{"formula": "AgLi3S2", "sg": "Ibam", "xc": "r²SCAN+rVV10", "calculated band gap [eV]": 2.57}
{"formula": "SnCa7N6", "sg": "Ibam", "case": "(112)-oriented surface", "xc": "r2SCAN", "surface energy [J/m2]": 1.13}
{"formula": "YPb2SbO6", "sg": "C2/c", "xc": "r²SCAN+rVV10", "volume [Å³/atom]": 14.3, "experiment": "volume = 14.33 Å³/atom (300 K, diffraction)"}
{"formula": "Cu4Zr3Si4", "sg": "Immm", "xc": "first-order quasi-harmonic phonons in HSE06 (with r²SCAN's k-mesh correction)", "volume at 300 K with vibrations by HSE06 [Å³ per atom]": 15.10, "share of the positive part of the expansion at 300 K that modes with a negative Grüneisen parameter cancel, by HSE06 [%]": 0.00}
{"formula": "Bi2PbSe4", "sg": "R-3m", "xc": "derived from AMSET without the carriers' screening of phonons (r²SCAN's bands fitted to HSE06's, with spin-orbit coupling), and from the phonons' Boltzmann equation (r²SCAN+rVV10)", "peak figure of merit with electrons at 600 K for the lattice scaled from 300 K": 0.18}
{"formula": "HoPt7Sb2", "sg": "I4/mmm", "xc": "r²SCAN, with independent particles", "film's extinction coefficient k at 193 nm": 1.81, "film's refractive index n at 193 nm": 1.67, "thickness for an optical density of 3 at 193 nm [nm]": 60}
{"formula": "Al4NiSr", "sg": "Cmcm", "xc": "r2SCAN", "shear modulus [GPa]": 57, "Young's modulus [GPa]": 135}
{"formula": "ordered Pd3Ga0.5Al0.5", "sg": "P4/mmm", "xc": "r2SCAN", "density [g/cm³]": 10.45, "energy above competing phases [meV/atom]": 55, "cohesive energy [eV/atom]": 4.40, "states at Fermi level [per eV per atom]": 0.78}
{"formula": "Mg3Si9B36C", "sg": "R3m", "xc": "TASK", "calculated excess of the least direct gap over the band gap in TASK [eV]": 0.00}
{"formula": "ZnSrB2O5", "sg": "C2", "xc": "r2SCAN", "lattice thermal conductivity along a at 300 K by the Boltzmann equation in r2SCAN [W/(m K)]": 4.16, "lattice thermal conductivity along b at 300 K by the Boltzmann equation in r2SCAN [W/(m K)]": 2.64, "lattice thermal conductivity along c at 300 K by the Boltzmann equation in r2SCAN [W/(m K)]": 2.20, "free path beyond which half of the heat is carried at 300 K by the Boltzmann equation in r2SCAN [nm]": 22.5, "mean lattice thermal conductivity with one isotope of each element at 300 K by the Boltzmann equation in r2SCAN [W/(m K)]": 3.01, "share of the heat-carrying phonons' scattering that is by four-phonon collisions at 300 K by the Boltzmann equation in r2SCAN [%]": 17.7}
{"formula": "Ni4UP2", "sg": "P4_2/mnm", "xc": "r2SCAN", "formation energy [eV/atom]": -0.73}
{"formula": "β-ZnPrPO", "sg": "R-3m", "case": "(0001)-oriented surface", "xc": "r2SCAN", "surface energy [J/m2]": 0.53}
{"formula": "Ga2BaSiSe6", "sg": "P1", "xc": "r²SCANh", "static dielectric constant": 12.9}
{"formula": "SnLa2O5", "sg": "Pnma", "case": "(101)-oriented surface", "xc": "r2SCAN", "surface energy [J/m2]": 0.91}
{"formula": "AlHgSr", "sg": "Imm2", "xc": "r2SCAN", "net magnetic moment [μB/atom]": 0.00}
{"formula": "BeMgTe2", "sg": "I-42d", "xc": "Boltzmann equation in r²SCAN+rVV10", "share of the lattice thermal conductivity that is tunnelling between modes at 300 K by the Boltzmann equation in r2SCAN [%]": 1.00, "ratio of the best direction's lattice thermal conductivity to the worst's at 300 K by the Boltzmann equation in r2SCAN": 1.13, "lattice thermal conductivity in its worst direction at 300 K by the Boltzmann equation in r2SCAN [W/(m K)]": 14.19, "mean width of the phonons, as a share of their frequency, at 300 K by the Boltzmann equation in r2SCAN [%]": 0.50, "mean lattice thermal conductivity at 300 K by the Boltzmann equation in r2SCAN [W/(m K)]": 15.38}
{"formula": "Bi4Ba3Li4", "sg": "Immm", "xc": "r²SCAN+rVV10", "bulk modulus [GPa]": 32}
{"formula": "GaZn2NaTe4", "sg": "I-42m", "xc": "r²SCAN+rVV10", "bulk modulus [GPa]": 41}
{"formula": "Sr3Ga2As4", "sg": "C2/c", "xc": "r²SCANh", "calculated least direct gap [eV]": 1.65, "calculated band gap with spin-orbit coupling [eV]": 1.51, "density [g/cm³]": 4.80, "energy above competing phases [meV/atom]": -5, "experiment": "density = 4.847 g/cm³ (single crystal, 200 K, calculated from X-ray cell)"}
{"formula": "alpha-As", "xc": "LDA", "bulk modulus [GPa]": 61, "experiment": "bulk modulus = 63.1 GPa (298 K)"}
{"formula": "Na6MgBr8", "sg": "Fm-3m", "xc": "r2SCAN", "lattice thermal conductivity along a at 300 K by the Boltzmann equation in r2SCAN [W/(m K)]": 0.95, "lattice thermal conductivity along b at 300 K by the Boltzmann equation in r2SCAN [W/(m K)]": 0.95, "lattice thermal conductivity along c at 300 K by the Boltzmann equation in r2SCAN [W/(m K)]": 0.95, "free path beyond which half of the heat is carried at 300 K by the Boltzmann equation in r2SCAN [nm]": 10.8, "mean lattice thermal conductivity with one isotope of each element at 300 K by the Boltzmann equation in r2SCAN [W/(m K)]": 0.96, "share of the heat-carrying phonons' scattering that is by four-phonon collisions at 300 K by the Boltzmann equation in r2SCAN [%]": 13.4}
{"formula": "Ga3CuAs2Te2", "sg": "P-4m2", "xc": "Boltzmann equation in r²SCAN", "share of the lattice thermal conductivity that is tunnelling between modes at 300 K by the Boltzmann equation in r2SCAN [%]": 0.42, "ratio of the best direction's lattice thermal conductivity to the worst's at 300 K by the Boltzmann equation in r2SCAN": 1.63, "lattice thermal conductivity in its worst direction at 300 K by the Boltzmann equation in r2SCAN [W/(m K)]": 9.34, "mean width of the phonons, as a share of their frequency, at 300 K by the Boltzmann equation in r2SCAN [%]": 0.69, "mean lattice thermal conductivity in r2SCAN at 300 K [W/(m K)]": 13.3}
{"formula": "Y2Sr3Ge3O12 garnet", "xc": "an independent-particle absorption spectrum (r²SCAN, shifted to HSE06's gap)", "calculated height of the onset of absorption above the band gap [eV]": 0.21, "birefringence at 589 nm": 0.000, "refractive index at 589 nm": 1.80}
{"formula": "As2OS2", "sg": "P-1", "case": "orbitals: As O S", "xc": "r²SCAN+rVV10", "calculated band gap of a free layer [eV]": 2.28}